DFT results

* A15 Ta3Au, +1.5% isotropic strain within the (001) plane: optB88-vdW computed band gap 0.00 eV [experiment: unstrained Ta3Au (A15, Pm-3n): band gap 0 eV (a metal, no gap)]
* ZrPt2NiSi4 (Pm), uniaxially strained by +2.4% along [001], zero transverse strain: DFT (PBEsol) computed band gap 0.00 eV
* AgAlO2 (R3m), at 3 GPa: HSE06@PBE computed band gap 2.40 eV [experiment: AgAlO2 (β, cristobalite type) at ambient pressure: band gap 2.95 eV]
* Hf3ZrO8 (Amm2), -0.8% biaxial strain in the (100) plane: GLLB-SC computed band gap 7.66 eV
* BAlN2 (P-4m2): HSE06@PBE computed band gap 4.44 eV
* Li2ScYS4 (C2/m), with the lattice vectors of Li2ScBiS4: GW (G0W0@PBE) computed band gap 3.28 eV
* β-indium monoselenide: HSE06@PBE computed band gap 0.99 eV [experiment: band gap 1.28 eV]
* Hf3ZrSe8 (C2/m): HSE06@PBE (remark: doubtful: the step to a band edge, which was taken from another method's bands, may not hold here) computed band gap 0.94 eV